Computed values

Ca3CuAl3Si2 (P-62m) was studied in GGA-PBEsol, where its theoretical electronic band gap equals 0.00 eV.
When In0.5Al0.5N (alloy, wurtzite, P63mc) is measured, the optical gap is 2.56 eV (film, sputtered on sapphire, degenerate n-type 10^20-10^21 cm-3, Burstein-Moss shifted). ordered In0.5Al0.5N (R-3m, #166) (at 10 GPa) was studied in HSE, where its theoretical electronic band gap equals 3.53 eV.
ordered ScTe0.5Se1.5 (P1, #1) (-4.5% biaxial strain in the (010) plane) was studied in r²SCANh, where its theoretical electronic band gap equals 0.87 eV.
Bi3Sb2Te (P-3m1) was studied in HSE, where its theoretical electronic band gap equals 0.00 eV.
Within LDA (VWN), CsTlZrBr6 (R3) is found to have a theoretical electronic band gap of 2.52 eV.
ZrYF6 (Fm-3m, #225) (+0.5% uniaxial strain along [110]) was studied in HSE, where its theoretical electronic band gap equals 0.00 eV.
SrCaMgPAs (Cmc21) (at 1 GPa) was studied in DD-PBE0, where its theoretical electronic band gap equals 1.83 eV.
Experiment gives unstrained ZrS2 (1T octahedral layered, P-3m1) a band gap of 1.68 eV. ZrS2 (zirconium disulphide) (R-3m, #166) (-3% biaxial strain in the (0001) plane) was studied in GW (G0W0 from r²SCAN), where its theoretical electronic band gap equals 1.43 eV.
Tl4SbBi3 (P-43m, #215) was studied in GGA-PBEsol, where its theoretical electronic band gap equals 0.00 eV.
Au2AgAsS4 (I-42m, #121) was studied in GGA-PBEsol, where its theoretical electronic band gap equals 0.00 eV.
Within DD-RSH-CAM, TiZrSnS6 (Cm) (+0.8% biaxial strain in the (001) plane) is found to have a theoretical electronic band gap of 1.46 eV.
As measured, unstrained MgTiO3 (geikielite, R-3) has a band gap of 3.7 eV. geikielite (MgTiO3) (R-3) (-4.5% uniaxial strain along [0001], other dimensions held) was studied in vdW-DF-cx, where its theoretical electronic band gap equals 3.61 eV.
AgPtCa6 (Amm2, #38) (+1.5% uniaxial strain along [010]) was studied in HSE, where its theoretical electronic band gap equals 0.00 eV.
Within GGA-PBEsol, AgBa2Si (R3m, #160) is found to have a theoretical electronic band gap of 0.00 eV.
LiNa3H4S4 (P1, #1) was studied in HSE, where its theoretical electronic band gap equals 4.38 eV.
Within DD-PBE0, Cs2GeF2Cl4 (I4/mmm, #139) is found to have a theoretical electronic band gap of 6.74 eV.
Experimentally, unstrained BN (hexagonal, P63/mmc) has a band gap of 6.4 eV (approximate). Within LDA (VWN), h-BN (P63/mmc) (-1.2% biaxial strain in the (0001) plane) is found to have a theoretical electronic band gap of 4.04 eV.
ZrTa2TiSi2 (Cm) was studied in GGA-PBEsol, where its theoretical electronic band gap equals 0.00 eV.
Measurements on AgInTe2 (I-42d) find a band gap of 0.97 eV (chalcopyrite, 300 K). chalcopyrite silver indium ditelluride was studied in HISS, where its theoretical electronic band gap equals 1.39 eV.
Within HSE, PbB2ZrSO5 (P1, #1) is found to have a theoretical electronic band gap of 4.36 eV.
yttrium hafnate pyrochlore was studied in HSE, where its theoretical electronic band gap equals 4.80 eV.
Within PBEsol+DMFT, CoMgSb (F-43m) is found to have a theoretical electronic band gap of 0.00 eV.
AgPd3 (R-3m, #166) was studied in HSE, where its theoretical electronic band gap equals 0.00 eV.
Sr5BaSSe3Te2 (Cm, #8) was studied in HSE, where its theoretical electronic band gap equals 2.61 eV.